Calculated properties

ZnMg7Se8 (No. 65) by GGA-PBEsol -> volume 20.0 Å³/atom
Cd3Br4Cl2 (No. 2), -1.2% equibiaxial strain in (100) by r²SCAN -> mean electron effective mass 0.31 m_e
MoSeTe (No. 187) by PBE+D3(BJ) -> hole mass (harmonic mean over directions) 0.785 m_e, shear modulus (Hill average) 41.52 GPa, Young's modulus (Hill average) 98.75 GPa, elastic constant C11 161.3 GPa, elastic constant C12 35.08 GPa
HfZr3O8 (No. 215) by PBE0 -> theoretical band gap 6.59 eV
CaCuSnO4 (I4mm), at 3 GPa by GGA-PBEsol -> change in volume -2.144 %
Al3As2Sb (I-4m2), -1% biaxial strain in the (001) plane by r²SCAN -> static dielectric constant 10.7
B-Nb2O5 (C2/c), -1.5% uniaxial strain along [100], other dimensions held by GGA-PBEsol -> theoretical smallest direct gap 2.837 eV; vs measured: unstrained Nb2O5 (orthorhombic, Pbam): band gap 3.5 eV
CdMgPI (No. 156) by DFT-LDA -> volume 29.3 Å³/atom
gamma-H2CdO2, +2% uniaxial deformation along [100] by GW (G₀W₀@PBE) -> theoretical band gap 3.24 eV; vs measured: H2CdO2 (P-3m1): band gap 4.45 eV (nanostructure, 40 nm, optical absorption)
KF (No. 225) by GGA-PBEsol -> volume 18.7 Å³/atom; vs measured: volume 19.11 Å³/atom (diffraction)
YPtBi (F-43m) by revPBE -> longitudinal speed of sound in a polycrystal 3.592 km/s, transverse speed of sound in a polycrystal 1.937 km/s, elastic Debye temperature 217.5 K; vs measured: Debye temperature 222 K (single crystal, calorimetric, relaxation calorimetry)
Mn3S2Te (P3m1), on the lattice of Cd3S2Te by HSE -> theoretical band gap 0.70 eV
AlTi4N3 (No. 194), -1% equibiaxial strain in (0001) by GFN1-xTB (tight binding) -> volume 10.1 Å³/atom; vs measured: unstrained AlTi4N3 (P63/mmc): volume 11.33 Å³/atom (diffraction)
tetragonal GeS2 (No. 122), -1.5% biaxial strain in (110), no Poisson relaxation by GGA-PBEsol -> hole mass (harmonic mean over directions) 0.552 m_e, energy relative to the unstrained cell 2.748 meV/atom, mean in-plane stress, positive in tension -0.964 GPa
TiVO4 (Cmmm) by SCAN -> density of states within about 0.2 eV of the Fermi level 0.447 states/eV per atom, spin polarisation near the Fermi level 100 %, largest spin moment on one atom 1.012 μB
MnBr2 (No. 12), 4.5 GPa by DFT-LDA -> net magnetic moment 0.00 μB/atom
Al6NbTi (No. 65), -1.5% strain along [100], no Poisson relaxation by r²SCAN -> density of states within about 0.2 eV of the Fermi level 0.284 states/eV per atom, energy relative to the unstrained cell 3.625 meV/atom, uniaxial stress, positive in tension -5.080 GPa
MnNi2O3 (Immm) by PBE+U -> formation energy -1.48 eV/atom
BiNi4B3O10 (No. 8) by r²SCAN -> net magnetic moment 0.00 μB/atom
ZrHfLaRbO6 (No. 8), +3% [010]/[001] shear strain by GGA-PBE -> theoretical smallest direct gap 3.490 eV
CaCu5-type Co5La, +2.4% equibiaxial strain in (11-20) by GGA-PBEsol -> lattice constant a 4.980 Å, lattice constant c 4.019 Å, density 8.575 g/cm³, mean distance to the nearest neighbour 2.483 Å, shortest distance from Co to its first shell of neighbours 2.391 Å, longest distance from Co to its first shell of neighbours 2.552 Å; vs measured: unstrained Co5La (CaCu5 type, P6/mmm): density 8 g/cm³; unstrained Co5La (P6/mmm): a = 5.105, c = 3.966 Å
InScN2 (No. 123) by PBE0+D3(BJ) -> theoretical band gap 2.33 eV
Sn2Cs2Cl3Br3 (No. 99) by PBE+D3 -> mean electron effective mass 0.13 m_e
InSbS3, isolated sheet by AM05 -> electron affinity 4.50 eV